| Formula | Space group | System | Functional | Calculated energy band gap [eV] | experiment |
|---|---|---|---|---|---|
| rhombohedral SrIn<sub>2</sub>SnO<sub>6</sub> | R3 | keeping the CaIn<sub>2</sub>SnO<sub>6</sub> lattice | HISS | 4.2 | - |
| orthorhombic ordered Sn<sub>0.25</sub>Si<sub>0.75</sub> | Pmmn | - | HSE | 0.8 | - |
| trigonal Mg<sub>2</sub>Al<sub>2</sub>S<sub>3</sub>Te<sub>2</sub> | P-3m1 | -2.4% biaxial strain parallel to (0001) | LDA | 2.0 | - |
| rhombohedral InAl<sub>4</sub>Sb<sub>3</sub>As<sub>2</sub> | R3m | keeping the GaAl<sub>4</sub>Sb<sub>3</sub>As<sub>2</sub> lattice | HSE | 1.2 | - |
| monoclinic Ba<sub>2</sub>AgAuO<sub>4</sub> | C2/m | - | vdW-DF | 0.9 | - |
| rhombohedral strontium zirconium trioxide | R-3c | - | HSE | 5.3 | - |
| cubic Co<sub>7</sub>Ag | Fm-3m | - | r²SCAN+rVV10 | 0.0 | - |
| orthorhombic LiAuO<sub>2</sub> | Cmcm | - | HSE | 2.8 | - |
| GeSiC2 | P-6m2 | - | HSE06+D3(BJ) | 2.3 | - |
| α-gallium sesquioxide | R-3c | - | HLE16 | 3.6 | band gap = 5.1 eV (α, corundum) |
| KAgCl2 | C2/m | - | HSE | 5.0 | - |
| orthorhombic distrontium stannate | Cmce | (100)-plane biaxial strain: -3%, cell clamped out of plane | PBEsol+D3(BJ) | 3.5 | unstrained Sr2SnO4 (Cmce): optical gap = 4.6 eV (roughly, at an unstated temperature, by optical absorption) |
| monoclinic GaAt<sub>3</sub> | C2/m | - | HSE06+D3(BJ) | 1.0 | - |
| hexagonal MoIr<sub>3</sub> | P6<sub>3</sub>/mmc | - | r²SCAN+SOC | 0.0 | - |
| trigonal ordered Ge<sub>0.75</sub>Si<sub>0.25</sub> | P3m1 | +2% biaxial strain parallel to (0001) | GGA-PBEsol | 0.0 | - |
| orthorhombic LiMgTlO<sub>3</sub> | Imm2 | - | HSE | 2.0 | - |
| cubic K<sub>2</sub>TiNbO<sub>6</sub> | Fm-3m | - | LDA | 0.0 | - |
| tetragonal Ta<sub>5</sub>Fe | P4/mmm | -1.2% biaxial strain parallel to (100) | HSE | 0.0 | - |
| cubic Ti<sub>3</sub>TaN | Pm-3m | - | LDA (VWN) | 0.0 | - |
| trigonal Al<sub>3</sub>P<sub>2</sub>As | P3m1 | at 1 gigapascals | HSE | 2.0 | - |
| orthorhombic dicalcium stannate | Pbam | at 6 gigapascals | HSE | 4.7 | Ca2SnO4 (Pbam) at ambient pressure: band gap = 5.05 eV |
| hexagonal YSH | P-6m2 | -0.8% biaxial strain parallel to (11-20) | rMGGAC | 2.3 | - |
| trigonal ZrMoNbN<sub>3</sub> | P3m1 | - | HSE | 0.0 | - |
| hexagonal Ni<sub>2</sub>InSn | P6<sub>3</sub>/mmc | - | HSEsol | 0.0 | - |
| MgCd4S5 | I-4 | - | r²SCAN+D4 | 2.0 | - |
| cubic SrMgLa<sub>2</sub> | Fm-3m | - | HSE | 0.0 | - |
| orthorhombic V<sub>2</sub>BC | Amm2 | - | WC | 0.0 | - |
| orthorhombic RhPt<sub>2</sub>Zn | Cmmm | - | HSEsol | 0.0 | - |
| TaNbCu3Al3 | #99 | +3% biaxial strain in the (001) plane | HSE | 0.0 | - |
| tetragonal SrCuTeF | P4/nmm | ε_[100] = -1.2%, uniaxial | GGA-PBEsol | 1.4 | - |
| orthorhombic MgZn<sub>3</sub>Y<sub>2</sub>Si<sub>4</sub> | Fmmm | - | HSE | 0.0 | - |
| tetragonal Ag<sub>2</sub>CdSnSe<sub>4</sub> | I-42m | +1.5% biaxial strain parallel to (110) | GW (G0W0 from r²SCAN) | 0.5 | - |